Simulation summary

At the PBE level, orthorhombic TiNbSi4 (titanium niobium silicide) [F222] shows an electronic DOS in a window of about ±0.2 eV centered on the Fermi energy of 0.256 states/eV per atom. At the LDA level, ZrNbC2 [R-3m] shows an electronic DOS in a window of about ±0.2 eV centered on the Fermi energy of 0.322 states/eV per atom and a Fermi-surface average of vF of 6.206 10⁵ m/s. According to r2SCAN, monoclinic ZrTiGe2Si2 [C2] (+1% equibiaxial strain in (001)) has an electronic DOS in a window of about ±0.2 eV centered on the Fermi energy of 0.333 states/eV per atom, a ΔE vs. the undeformed cell of 2.522 meV per atom and a mean in-plane stress σ∥ (positive = tensile) of 2.522 GPa. According to PBEsol, tetragonal intermetallic Nb2Cu [P4/mmm] (keeping the Ga2Cu lattice) has an electronic DOS in a window of about ±0.2 eV centered on the Fermi energy of 0.684 states/eV per atom, a Fermi-surface average of vF of 4.577 10⁵ m/s, a polycrystalline shear modulus in the Voigt-Reuss-Hill approximation of 39.95 GPa, an isotropic Young's modulus in the Voigt–Reuss–Hill (VRH) scheme of 113.1 GPa, a stiffness matrix element C11 of 291.4 GPa and a stiffness matrix element C12 of 165.0 GPa. According to PBEsol, orthorhombic Ti3TaSi2Ge2 [Pmmm] has an electronic DOS in a window of about ±0.2 eV centered on the Fermi energy of 0.611 states/eV per atom. At the PBE level, monoclinic Nb2CoInS2 (niobium cobalt indium sulfide) [Pm] shows an electronic DOS in a window of about ±0.2 eV centered on the Fermi energy of 0.530 states/eV per atom. According to rev-vdW-DF2, PCoS3 [P4mm] has an electronic DOS in a window of about ±0.2 eV centered on the Fermi energy of 0.684 states/eV per atom. According to r2SCAN, tetragonal intermetallic IrCuAl2 [P4/mmm] (-3% biaxial strain parallel to (100), zero out-of-plane strain) has an electronic DOS in a window of about ±0.2 eV centered on the Fermi energy of 0.259 states/eV per atom. According to PBE, tetragonal Sr2TaSnO6 (strontium tantalum tin oxide) [P4/mmm] (remark: doubtful) has an electronic DOS in a window of about ±0.2 eV centered on the Fermi energy of 0.110 states/eV per atom. At the WC level, NbW [Pm-3m] shows an electronic DOS in a window of about ±0.2 eV centered on the Fermi energy of 0.560 states/eV per atom and a Fermi-surface average of vF of 8.507 10⁵ m/s. At the optB88-vdW level, hexagonal MoN (molybdenum nitride) [P63/mmc] (keeping the NbN lattice) shows an electronic DOS in a window of about ±0.2 eV centered on the Fermi energy of 0.925 states/eV per atom and a Fermi-surface average of vF of 3.263 10⁵ m/s. According to PBE, orthorhombic intermetallic Fe2CoPt2Cu3 [Pmm2] has an electronic DOS in a window of about ±0.2 eV centered on the Fermi energy of 0.702 states/eV per atom, a DOS spin polarization near EF of -60.78 % and a max. atomic spin moment ms of 2.953 μ_B. At the r2SCAN level, cubic intermetallic Ag2AuSn [Fm-3m] shows an electronic DOS in a window of about ±0.2 eV centered on the Fermi energy of 0.260 states/eV per atom and a Fermi-surface average of vF of 11.96 10⁵ m/s. According to SCAN, Mn2FeCo [Pmm2] (remark: doubtful) has an electronic DOS in a window of about ±0.2 eV centered on the Fermi energy of 1.103 states/eV per atom and a Fermi-surface average of vF of 2.785 10⁵ m/s. At the PBEsol level, monoclinic SnZnTe2 (tin zinc telluride) [Cm] shows an electronic DOS in a window of about ±0.2 eV centered on the Fermi energy of 0.237 states/eV per atom, a Fermi-surface average of vF of 7.832 10⁵ m/s, a polycrystalline shear modulus in the Voigt-Reuss-Hill approximation of 20.44 GPa, an isotropic Young's modulus in the Voigt–Reuss–Hill (VRH) scheme of 53.34 GPa, a ν_VRH of 0.305 and a polycrystalline longitudinal elastic wave velocity vl of 3.312 km s⁻¹. According to PBE, Co [Fm-3m] (+1% uniaxial strain along [111]) has an electronic DOS in a window of about ±0.2 eV centered on the Fermi energy of 1.178 states/eV per atom, a Fermi-surface average of vF of 3.720 10⁵ m/s, a DOS spin polarization near EF of -73.88 %, a max. atomic spin moment ms of 1.741 μ_B, a ΔE vs. the undeformed cell of 1.266 meV per atom and a uniaxial stress σ (positive in tension) of 3.613 GPa. Experimentally, Co (cubic close-packed (fcc), nanocrystalline, Fm-3m) has an ordered moment of 1.8 μB (film, 21.6 nm, for Co, 300 K, SQUID magnetometry). According to revPBE, cubic Pd [Fm-3m] has an electronic DOS in a window of about ±0.2 eV centered on the Fermi energy of 2.189 states/eV per atom and a Fermi-surface average of vF of 2.865 10⁵ m/s. According to PBE, Fe3Ni3Si2 [Pmmm] (+2% biaxial strain in the (100) plane, other dimensions held) has an electronic DOS in a window of about ±0.2 eV centered on the Fermi energy of 0.682 states/eV per atom, a DOS spin polarization near EF of -46.56 %, a max. atomic spin moment ms of 2.236 μ_B, a ΔE vs. the undeformed cell of 10.78 meV per atom and a mean in-plane stress σ∥ (positive = tensile) of 7.689 GPa. At the PW91 level, full-Heusler LiPd2Ge shows an electronic DOS in a window of about ±0.2 eV centered on the Fermi energy of 0.448 states/eV per atom and a Fermi-surface average of vF of 7.188 10⁵ m/s. According to TPSS, monoclinic intermetallic PtCu5 [C2/m] (uniaxial [001] strain of +1%) has an electronic DOS in a window of about ±0.2 eV centered on the Fermi energy of 0.311 states/eV per atom. At the PBEsol level, Ta3W4Ag [Pm] (+1% uniaxial strain along [010], other dimensions held) shows an electronic DOS in a window of about ±0.2 eV centered on the Fermi energy of 0.713 states/eV per atom. At the PBEsol level, monoclinic intermetallic Ni3Al4 [C2/m] (uniaxial [100] strain of -0.8%) shows an electronic DOS in a window of about ±0.2 eV centered on the Fermi energy of 0.488 states/eV per atom, a ΔE vs. the undeformed cell of 0.057 meV per atom and a uniaxial stress σ (positive in tension) of -0.259 GPa. At the r2SCAN level, orthorhombic NiSi (nickel silicide) [Pmmn] (uniaxial [001] strain of -3%) shows an electronic DOS in a window of about ±0.2 eV centered on the Fermi energy of 0.252 states/eV per atom, a Fermi-surface average of vF of 6.146 10⁵ m/s, a ΔE vs. the undeformed cell of 13.30 meV per atom and a uniaxial stress σ (positive in tension) of -12.93 GPa. At the PBE level, hexagonal intermetallic CaCu5 [P6/mmm] shows an electronic DOS in a window of about ±0.2 eV centered on the Fermi energy of 0.427 states/eV per atom, a polycrystalline shear modulus in the Voigt-Reuss-Hill approximation of 40.93 GPa, an isotropic Young's modulus in the Voigt–Reuss–Hill (VRH) scheme of 106.8 GPa, a stiffness matrix element C11 of 132.7 GPa, a stiffness matrix element C12 of 62.88 GPa and a stiffness matrix element C13 of 66.09 GPa.